Calculated properties

* Si2CGe [R3m], (11-20) surface, 3.4 Å film: DFT (PBEsol) electron affinity 4.27 eV
* zinc-blende aluminum phosphide, (110) surface plane, 17.5 Å slab: DFT (PBE) ionization potential (IP) 5.70 eV
* aluminum nitride, neutral hydrogen interstitial defect (H(i)), N-rich limit, 48-atom supercell: PBE+D3 (remark: doubtful: it includes the strain energy of another functional's geometry) ΔEf 3.66 eV
* molybdenum tantalum niobium oxide (Mo2TaNbO8) [Cmm2]: DFT (PBEsol) near-Fermi-level density of states (DOS, window half-width ≈ 0.4 eV) 0.408 states/eV per atom
* SnSiGe2S4Se4 [Pm], neutral tin antisite on the sulfur site (SnS) (next to 2 Ge and 1 Si), 24-atom supercell, elemental reference states: PBE+D3(BJ) ΔEf 0.28 eV
* GaAl2PAs2 [P3m1], (11-20) surface plane, 5.9 Å slab: DFT (PBE) electron affinity 4.83 eV
* magnesium hafnium oxide (MgHf2O5) [Cmcm], (001) surface plane, 5.2 Å slab: HSE06@PBE computed min. direct gap 5.229 eV
* V2SiN2S2 [P-6m2], carbon dopant on a nitrogen site (C(N)) (3-fold site), -2.4% biaxial strain in the (0001) plane (indexed on the ordered cell), 1 in 8: DFT (r2SCAN) (remark: doubtful: it includes the strain energy of another functional's geometry) substitution energy E_sub 1.64 eV
* Hf2CoNi2PtSi4 [Cm]: DFT (PBEsol) average volume per atom 13.8 Å3/atom
* Ge4SnSiN8 [Pm]: vdW-DF-cx (remark: doubtful) harmonic average of the effective mass of holes over crystal directions 1.694 m₀
* VTaNbC3 [P3m1], neutral V vacancy, 24-atom cell, from the pure elements: PET-MAD-S 1.6 (machine-learned potential) ΔEf 4.49 eV
* aluminum indium gallium nitride (Al3In2GaN6) [P1]: DFT (r2SCAN) electron band mass 0.23 m₀
* magnesium zinc oxide (Mg2ZnO3) [P-3m1], (11-20) surface plane, 4.5 Å slab: DFT (PBEsol) ionization potential (IP) 4.33 eV
* titanium dioxide [C2], fluorine dopant on an oxygen site (FO) (site 3 of 5), 1 out of 16: DFT (PBEsol) a 8.688 Å, cell parameter along the b axis 13.67 Å, lattice parameter c 5.593 Å, ⟨dNN⟩ (dopant site, 2-fold coordination) 1.941 Å, change in cell volume per atom 2.336 %
* magnesium oxide, neutral missing magnesium atom (VMg), 54-atom simulation cell: revTPSS total spin magnetic moment of the cell 2 Bohr magnetons, largest local magnetic moment (spin contribution) 0.165 Bohr magnetons
* Mo4GaS8 [F-43m], (001) surface, 4.8 Å film: r²SCAN+D3(BJ)-ATM magnetic moment 0.08 Bohr magnetons per atom
* WC-type molybdenum mononitride: DFT (r2SCAN) a 2.866 Å, lattice parameter c 2.843 Å, mass per unit volume 9.026 g cm⁻³, average nearest-neighbour interatomic distance 2.182 Å, mean Mo–neighbor distance (6 nearest neighbors) 2.182 Å [measured: a = 2.86, c = 2.804 Å (WC type); MoN (hexagonal): density = 9.18 g/cm³ (theoretical density)]
* zirconium tantalum aluminum carbide (ZrTaAlC) [P-3m1], lead dopant on an aluminum site (PbAl), doped with 12.5% lead: DFT (PBE) near-Fermi-level density of states (DOS, window half-width ≈ 0.4 eV) 0.361 states/eV per atom
* tetradymite-type Sb2SeTe2, nanosheet, 3 ML: r²SCAN+D4 electron affinity 4.32 eV
* TiNiSi [F-43m]: MACE-MPA-0+D3(BJ) (machine-learned potential) (remark: without LO-TO splitting) ω_max(Γ) 336 cm-1
* K2BrI [P4/mmm]: WC formation energy -1.82 eV/atom
* MoSeTe [P-6m2], at a (0001) biaxial strain of -0.75%: rev-vdW-DF2 a 3.358 Å, lattice parameter c 13.66 Å
* ruthenium nickel silicide (RuNiSi2) [P21], (001) surface plane, 4.6 Å slab: PET-OMat-S (machine-learned potential) surface energy per unit area 1.80 J/m²
* cobalt hafnium zirconium silicide (Co4HfZrSi4) [C2/m], (010) surface plane, 3.7 Å slab: r²SCAN+rVV10 (remark: doubtful: it includes the strain energy of another functional's geometry) surface energy per unit area 2.82 J/m²
* manganese diselenide [Pa-3], (001) surface plane, 5.8 Å slab: DFT (PBEsol) (remark: not the ground state; doubtful) near-Fermi-level density of states (DOS, window half-width ≈ 0.2 eV) 0.262 states/eV per atom, spin polarisation in the vicinity of the Fermi level -69.43 %
* HfZrGe2O8 [C2], neutral fluorine interstitial defect (F(i)), 24-atom simulation cell: DFT (r2SCAN) greatest distance moved by any host atom 0.562 Å
* Sc4SbAs3Se8Te4 [R3m]: PET-OMAD-S+D3(BJ) (machine-learned potential) shear modulus (VRH average) 35.17 GPa, aggregate Young's modulus Y (VRH) 87.22 GPa, elastic modulus C11 97.26 GPa, elastic modulus C12 29.10 GPa, elastic modulus C13 38.86 GPa, elastic modulus C33 95.57 GPa
* sodium niobium oxide (Na2Nb4O11) [C2/m], copper dopant on a sodium site (CuNa), 1 out of 4: hybrid DFT (HSE06) computed max. energy gap near EF 2.551 eV, computed occupied-unoccupied gap 2.551 eV [measured: undoped Na2Nb4O11 (C2/c): band gap = 3.6 eV (powder)]
* copper: DFT (PBEsol) a 3.567 Å, mass per unit volume 9.299 g cm⁻³, average nearest-neighbour interatomic distance 2.522 Å, mean Cu–neighbor distance (12 nearest neighbors) 2.522 Å [measured: a = 3.61 Å (fcc, 298 K), density = 8.933 g/cm³ (fcc, 293 K, X-ray)]
* gallium aluminum sulfide (GaAlS3) [C2/m], (001) surface plane, 6.8 Å slab: DFT (PBEsol) ionization potential (IP) 6.67 eV
* lithium fluoride, (001) surface plane, 16.0 Å slab: PET-OMAD-S+D3(BJ) (machine-learned potential) surface energy per unit area 0.72 J/m² [measured: LiF (Fm-3m): surface energy = 0.34 J/m² (experimental)]
* Bi2SbAsSeTe5 [Pm]: PET-OMAD-S+D3(BJ) (machine-learned potential) compression modulus 47 GPa